When a nanosheet of Sn3ZnO4 (space group Amm2, no. 38) (2-layer slab) is calculated with HSE06@PBE (remark: doubtful), the electron affinity is 3.4 eV.
When the (010) face of ordered Hf0.5Zr0.5O2 (space group P21/m, no. 11) (thickness t = 5.4 Å) is calculated with DFT-PBE (remark: doubtful: the cell's symmetry or starting geometry may have kept it from a lower structure), the electron affinity is 2.2 eV.
We ran WC on a (10-10) thin film of aluminium arsenide (AlAs) (approx. thickness 14 Å, Sb instead of the outermost As) and found that its electron affinity is 3.9 eV.
When the (010) face of HfSnO4 (space group P21/m, no. 11) (thickness t = 6.9 Å) is calculated with DFT-PBE, the electron affinity is 4.1 eV.
When a sheet of SnGeSe2 is calculated with rev-vdW-DF2, the electron affinity is 4.1 eV.
We ran DFT-PBEsol on the (11-20) face of NaInS2 (space group R-3m, no. 166) (thickness t = 7.6 Å) and found that its electron affinity is 3.4 eV.
When a nanosheet of β-indium(II) selenide (2-layer slab) is calculated with PBEsol+D3, the electron affinity is 4.5 eV. In experiments on InSe (layered, R3m), the electron affinity is 4.45 eV (few layers).
We ran revTPSS on the (11-20) face of PbSnSSe (space group R3m, no. 160) (thickness t = 4.2 Å) and found that its electron affinity is 3.2 eV.
When a sheet of ZnCl2 (space group R-3m) (2 layers) is calculated with r²SCAN+rVV10, the electron affinity is 3.1 eV.
We ran DFT (r2SCAN) on the (11-20) face of Pb4S2SeTe (space group R3m, no. 160) (thickness t = 4.4 Å) and found that its electron affinity is 3.2 eV.
We ran rVV10 on a nanosheet of CdI2-type magnesium diiodide (3-layer slab) and found that its electron affinity is 3.0 eV.
When a nanosheet of alpha-dibismuth triselenide (number of layers: 1) is calculated with DFT (LDA), the electron affinity is 5.4 eV.
When the (100) face of orthorhombic zinc germanium dinitride (space group Pna21, no. 33) (thickness t = 13.5 Å) is calculated with DFT (LDA), the electron affinity is 4.6 eV.
We ran PBE+D3(BJ) on the (11-20) surface of Al5PAs3Sb (space group R3m) (4.0 Å film) and found that its electron affinity is 3.7 eV.
We ran DFT-PBEsol on a (110) thin film of cadmium monoxide (CdO) (approx. thickness 9 Å, Mg instead of the outermost Cd) and found that its electron affinity is 4.4 eV.
When the (100) face of sodium nitrite (NaNO2) (space group Imm2, no. 44) (thickness t = 5.3 Å) is calculated with DFT (r2SCAN), the electron affinity is 3.0 eV.
When the (110) face of germanium disulphide-II (thickness t = 9.8 Å) is calculated with DFT (r2SCAN), the electron affinity is 4.6 eV.
We ran r²SCAN+D4 on the (11-20) surface of Si3C (space group P3m1) (6.8 Å film) and found that its electron affinity is 4.5 eV.
We ran DFT-PBE on the (100) surface of rutile TiO2 (space group P42/mnm) (7.0 Å film) and found that its electron affinity is 5.7 eV. As measured, TiO2 (rutile, P42/mnm) has an electron affinity of 4 eV (single crystal, vacuum-reduced n-type, derived using Au work function 4.9 eV, Au Schottky barrier height).
We ran DFT-PBE on the (11-20) face of ZnSiSe3 (space group R3c, no. 161) (thickness t = 9.7 Å) (remark: doubtful: the cells may differ in a second way, such as a distortion that only some of them made, so their differences needn't come from the stated change) and found that its electron affinity is 4.0 eV.
We ran DFT-PBE on the (11-20) face of In2GaAlN4 (space group P3m1, no. 156) (thickness t = 6.7 Å) and found that its electron affinity is 4.5 eV.
We ran DFT-PBEsol on the (0001) face of beta-tritin tetranitride (thickness t = 6.9 Å) and found that its electron affinity is 5.1 eV.
We ran DFT-PBEsol on the (11-20) face of 2H-gallium monophosphide (thickness t = 3.8 Å) and found that its electron affinity is 3.9 eV. Experiment gives GaP (F-43m) an electron affinity of 4 eV (300 K).
When a nanosheet of molybdenum(IV) selenide (MoSe2) is calculated with HSEsol, the electron affinity is 3.7 eV.
When the (10-10) face of ordered Sn0.5Ge0.5 (space group P63mc, no. 186) (11.1 Å layer with hydrogen surface passivation) is calculated with DFT (LDA), the electron affinity is 4.0 eV.
We ran revPBE on the (11-20) face of KYS2 (space group R-3m, no. 166) (thickness t = 6.1 Å) and found that its electron affinity is 2.3 eV.
We ran PBE+D3 on the (11-20) surface of Cd5STe4 (space group R3m) (6.8 Å film) and found that its electron affinity is 3.5 eV.
When the (001) surface of alpha-TeO2 (space group P41212) (5.6 Å film) is calculated with DFT-PBE, the electron affinity is 4.5 eV.
When the (001) surface of LiBeAs (space group P4/nmm) (12.1 Å film) is calculated with PBE0@PBE, the electron affinity is 1.4 eV.
We ran PBEsol+D3(BJ) on a sheet of CdMgCl4 (space group C2/m) (3 layers) and found that its electron affinity is 3.9 eV.
When the (110) face of chalcopyrite copper indium ditelluride (thickness t = 4.5 Å) is calculated with DFT-PBEsol, the electron affinity is 4.0 eV.
When the (010) surface of α-SnS (space group Pnma) (4.0 Å film) is calculated with HSE06@PBE, the electron affinity is 3.7 eV. Experimentally, SnS (Pnma) has an electron affinity of 3.65 eV (single crystal, 300 K, XPS and IPES).